First-principles data

With DFT (r2SCAN), we obtain for Y3InC [Pm-3m, no. 221] an a-axis length of 4.919 angstrom. When it is measured, a = 4.902 Å (single crystal, single-crystal diffraction).

Calculations on Cd2Zn2S3Se [Pmm2] with PET-OMat-S (machine-learned potential) yield a volume of 24 Å3/atom.

With DFT (PBE), we obtain for the (110) surface of VMn [Pm-3m] (15.9 Å film) (remark: doubtful) a density of electronic states g(E) within roughly 0.2 eV on either side of the Fermi level of 0.680 states/eV per atom.

With GFN1-xTB (tight binding), we obtain for ScIn2Ga3Al6P12 [P1] a Hill shear modulus of 30.04 GPa, a Young's modulus (Voigt–Reuss–Hill average) of 79.11 GPa, a highest zone-center phonon frequency of the computed cell of 426.2 cm⁻¹ and a mixing energy relative to InGaAl2P4 and ScGaAl2P4 in the Pm structure of -69.99 meV atom⁻¹.

Calculations on a neutral O monovacancy (next to 2 Hf and 1 Ti) in Hf2WTiO8 [Cmmm, no. 65] (supercell size: 24 atoms, reference: pure elements) with DFT (PBEsol) (remark: doubtful: it includes the strain energy of another functional's geometry) yield a formation energy of 6.7 eV.

With DFT (PBEsol), we obtain for the (100) face of ScGaO3 [C2/m, no. 12] (d_slab = 12.5 Å) an E_vac − E_VBM of 6.5 eV.

Calculations on the (110) face of cubic tantalum carbide (d_slab = 14.3 Å) with DFT (PBE) yield an average nearest-neighbour interatomic distance of 2.189 angstrom, a slab thickness between the outermost nuclei of 12.69 angstrom and a shortest interatomic distance of 2.101 angstrom.

With DFT (PBE), we obtain for the (11-20) face of YSc [P-6m2, no. 187] (d_slab = 6.9 Å) a density of electronic states g(E) within roughly 0.2 eV on either side of the Fermi level of 1.754 states/eV per atom.